DFT results

## PtCoFe2 in R3m
LDA (VWN) results
net magnetization: 1.83 Bohr magnetons per atom

## tetrataenite (FeNi), +3% strain applied along the [001] axis
DFT (LDA) results
net magnetization: 1.42 Bohr magnetons per atom
observed: unstrained Fe0.5Ni0.5 (alloy, Fm-3m): saturation moment per atom = 1.69 μB (experimental value quoted from Swartzendruber et al.)

## HgMnSe2 in Cm
r2SCAN+rVV10 results
net magnetization: 0.00 Bohr magnetons per atom

## NbRuO4 in Cmmm
DFT (r2SCAN) results
net magnetization: 0.18 Bohr magnetons per atom

## TaReS2Se2 in P-6m2
DFT (LDA) results
remark: doubtful: the smearing may have much effect on the result
net magnetization: 0.00 Bohr magnetons per atom

## V3NiKO9 in R3
PBE+U results
net magnetization: 0.14 Bohr magnetons per atom

## TaV2MoSe6 in R3
MS2 results
remark: doubtful
net magnetization: 0.30 Bohr magnetons per atom

## CuCoTi2 in P4/mmm
WC results
net magnetization: 0.10 Bohr magnetons per atom

## RuHfSr2O6 in C2/m
DFT (LDA) results
net magnetization: 0.20 Bohr magnetons per atom

## CrAlO2Cl2 in Pmm2, -1.5% uniaxial strain along [010]
rev-vdW-DF2 results
net magnetization: 0.50 Bohr magnetons per atom

## L11 NiCu
rVV10 results
net magnetization: 0.00 Bohr magnetons per atom

## Ni7Pd in P2/m
DFT (PBEsol) results
net magnetization: 0.59 Bohr magnetons per atom

## CuSnO3 in C2/m
DFT (PBEsol) results
net magnetization: 0.20 Bohr magnetons per atom

## Ni4HCl in P-1, on the lattice of V4HCl
DFT (PBEsol) results
net magnetization: 0.42 Bohr magnetons per atom

## ZrVSe4, free-standing 2D crystal, biaxial strain ε_∥ = +1.2%
DFT (PBE) results
net magnetization: 0.18 Bohr magnetons per atom

## Fe4SrRbAs4 in C2/m
rSCAN results
net magnetization: 0.82 Bohr magnetons per atom

## ReVSTe3 in P3m1, using the WReSTe3 cell parameters
DFT (r2SCAN) results
net magnetization: 0.19 Bohr magnetons per atom

## ordered EuHg0.5Cd0.5 in Fm-3m
DFT (LDA) results
net magnetization: 3.61 Bohr magnetons per atom

## sodium chromite in C2/m, +1.5% strain applied along the [001] axis
DFT (PBE) results
net magnetization: 0.00 Bohr magnetons per atom

## CuGe2SnO5 in P3m1, biaxially strained by +1.5% in the (0001) plane
r2SCAN+rVV10 results
net magnetization: 0.03 Bohr magnetons per atom

## NiAs-type CrTe in P63/mmc
DFT (PBEsol) results
net magnetization: 1.91 Bohr magnetons per atom
observed: saturation moment per atom = 1.2 μB (extrapolated to 0 K)

## V3Fe4AgO12 in C2/m
PBE+U results
net magnetization: 0.10 Bohr magnetons per atom

## FeNi2LiO4 in P-421m
DFT (r2SCAN) results
net magnetization: 0.00 Bohr magnetons per atom

## CaMn2Sb2 in P-3m1
BLYP results
net magnetization: 0.00 Bohr magnetons per atom